DFT results

O4 Si1 Sn1 (space group P2, No. 3)
functional: GGA-PBEsol
volume: 14.0 Å³ per atom

Mo1 O6 Ta3 (space group R3, No. 146), uniaxial strain ε = +0.5% along [0001]
functional: GGA-PBEsol
volume: 11.2 Å³ per atom

As1 In2 P1 (space group P-4m2, No. 115)
functional: PET-MAD-S 1.6 (machine-learned potential)
energy relative to the Pca21 structure: -132.0 meV/atom

W2MoS5Se, sheet
functional: GLLB-SC
calculated band gap: 2.37 eV

Fe2 P1 Se5 (space group Imma, No. 74)
functional: GGA-PBEsol
density: 5.067 g/cm³
mean distance to the nearest neighbour: 2.373 Å
lattice constant a: 6.665 Å
lattice constant b: 6.665 Å
lattice constant c: 15.86 Å
mean distance from the Se site to its first shell of neighbours: 2.454 Å

Ba4 In1 Sc1 Se10 Y2 (space group Cm, No. 8)
functional: r²SCAN
volume: 29.9 Å³ per atom

In6 Ir1 O8 Sn2 (space group Fm-3m, No. 225)
functional: GGA-PBE
volume: 16.6 Å³ per atom

O2 Sn1 (space group P3_221, No. 154)
functional: GGA-PBE
volume: 18.0 Å³ per atom
experimental value: O2 Sn1 (P42/mnm): volume 11.92 Å³/atom (diffraction)

Cu2 S1 (space group Pn-3m, No. 224)
functional: HSE
calculated smallest direct gap: 2.604 eV
experimental value: Cu2 S1 (γ (chalcocite), P21/c): smallest direct gap 1.7 eV (film, 300 K, transmission and reflection)

Ir1 Ni2 Ru1 Si8 (space group P4/mmm, No. 123)
functional: GGA-PBE
density: 6.115 g/cm³
mean distance to the nearest neighbour: 2.384 Å
lattice constant a: 5.551 Å
lattice constant c: 5.599 Å
mean distance from the Ir site to its 8 nearest neighbours: 2.467 Å

Fe7 Ni1 (space group C2/m, No. 12), ε_biax = +2% in the (001) plane, all other strains zero
functional: DFT-LDA
density of states within about 0.2 eV of the Fermi level: 1.184 states/eV per atom
spin polarisation near the Fermi level: 8.72 %
largest spin moment on one atom: 2.087 μB
energy relative to the unstrained cell: 13.25 meV/atom
mean in-plane stress, positive in tension: 9.941 GPa

Co4 Ti1 W1 (space group R-3m, No. 166)
functional: LAK
calculated band gap: 0.00 eV

Al2 As3 Ga1 In1 Sb1 (space group P2_1, No. 4)
functional: GGA-PBEsol
lattice constant a: 5.890 Å
lattice constant b: 5.880 Å
lattice constant c: 11.76 Å
density: 4.769 g/cm³
mean distance to the nearest neighbour: 2.504 Å
β of the conventional cell: 90.23 °

Al1 Ga1 In1 P3 (space group Imm2, No. 44), under biaxial strain of +2% in the (001) plane
functional: r²SCAN
hole mass (harmonic mean over directions): 0.270 m_e

O6 Si2 Ti1 (space group C222, No. 21), under biaxial strain of -2.25% in the (100) plane
functional: optB88-vdW
hole mass (harmonic mean over directions): 2.006 m_e
energy relative to the unstrained cell: 7.723 meV/atom
mean in-plane stress, positive in tension: -3.281 GPa

Fe2 Mn1 Pt1 (space group P3m1, No. 156)
functional: SCAN
remark: doubtful: it includes the strain energy of another functional's geometry
formation energy: 0.02 eV per atom

In2 N4 Sc1 Y1 (space group Cm, No. 8), under biaxial strain of -2% in the (100) plane
functional: revPBE
calculated smallest direct gap: 1.440 eV

hexagonal BN, under biaxial strain of +3% in the (0001) plane
functional: r²SCAN
remark: doubtful
hole mass (harmonic mean over directions): 1.028 m_e

Co1 Cu1 Pt1 Ru1 (space group P4mm, No. 99)
functional: r²SCAN+rVV10
calculated band gap: 0.00 eV

H1 Li1 (space group Fm-3m, No. 225), uniaxial strain ε = -3% along [110]
functional: DFT-LDA
remark: without LO-TO splitting
highest zone-center phonon frequency: 722 cm⁻¹
experimental value: unstrained H1 Li1 (Fm-3m): highest zone-centre phonon 592 cm⁻¹ (zone-centre TO phonon)

Mn1 S2 Zn1 (space group Cm, No. 8)
functional: GGA-PBE
largest spin moment on one atom: 4.136 μB

PbSe (space group Fm-3m), on the lattice of PbS
functional: GGA-PBEsol
shear modulus (Hill average): 36.26 GPa
Young's modulus (Hill average): 94.79 GPa
elastic constant C11: 213.0 GPa
elastic constant C12: 16.35 GPa
elastic constant C44: 15.76 GPa
Poisson's ratio (Hill average): 0.307
experimental value: unstrained PbSe (Fm-3m): shear modulus 25.3 GPa (300 K, from measured sound speeds, ultrasonic pulse-echo), C44 15.91 GPa (298 K); unstrained PbSe (cubic, Fm-3m): C11 117.8 GPa (single crystal, 298 K); unstrained PbSe (rock salt, Fm-3m): Young's modulus 65.2 GPa (ultrasonic sound velocity), C12 19.3 GPa (298 K), Poisson's ratio 0.29 (ultrasonic sound velocity)

LiBr2F (space group P4/mmm)
functional: HSE
remark: doubtful: the step to a band edge, which was taken from another method's bands, may not hold here
calculated band gap: 0.95 eV

N4 Sn3 (space group I-43d, No. 220)
functional: PW91
remark: doubtful: the gap is so narrow that the bands may be inverted
hole mass (harmonic mean over directions): 1.892 m_e